GeSb2STe3 (space group R3m); r2SCAN+rVV10; formation energy: -0.15 eV per atom
CsMg4Bi3 (space group P4/mmm); vdW-DF3-opt1; formation energy: -0.43 eV per atom
Mn1 Te1 (space group Cmc2_1); MACE-MPA-0 (machine-learned potential) (remark: doubtful); volume: 33.3 Å³ per atom; vs experimental value: Mn1 Te1 (P63/mmc): volume = 25.20 Å³/atom (diffraction)
Hf2 In1 Zn1 (space group P4/mmm); r²SCAN (remark: doubtful); Drude plasma energy (along c): 2.976 eV
Al1 B1 Ga1 In1 Sb4 (space group Pm); LAK (remark: doubtful: it includes the strain energy of another functional's geometry); formation energy: 0.01 eV per atom
Ge9C (space group R3m), -1.6% uniaxial strain along [0001]; r²SCAN; lowest optical phonon at the zone centre (negative if imaginary): 50.71 cm⁻¹
VF2Cl2 (space group P2/c); rVV10; spin polarisation near the Fermi level: 100 %; largest spin moment on one atom: 0.837 μB
Ga1 O1 (space group Imm2), -0.5% uniaxial strain parallel to [010]; r²SCAN; energy relative to the unstrained cell: 0.116 meV/atom; uniaxial stress, positive in tension: -0.497 GPa
HfSn2 (space group I4/mcm); PET-MAD-S 1.6 (machine-learned potential); volume: 26.1 Å³ per atom
zinc-blende BeS (space group F-43m); AFQMC; bulk modulus: 97 GPa; vs experimental value: bulk modulus = 105 GPa
Mg2 O3 Zn1 (space group P4/nmm), +3% uniaxial strain parallel to [100]; PBEsol; energy relative to the unstrained cell: 6.517 meV/atom; uniaxial stress, positive in tension: 7.372 GPa
Cd2 Mg1 Te3 (space group P-3m1); r²SCAN; density of states within about 0.2 eV of the Fermi level: 0.291 states/eV per atom
Al2 In2 P3 Sb1 (space group Cm), using the In2Al2As3Sb cell parameters; HSE06; computed band gap: 1.11 eV
Zr3RuPd2Al3 (space group P-62m); HSE06; density of states within about 0.2 eV of the Fermi level: 0.489 states/eV per atom
Al2 Mn1 Tl1 (space group I4/mmm); LDA (remark: not the ground state); magnetic moment: 0.69 μB per atom
K1 Mg4 Sb3 (space group R-3m); HSE06; formation energy: -0.57 eV per atom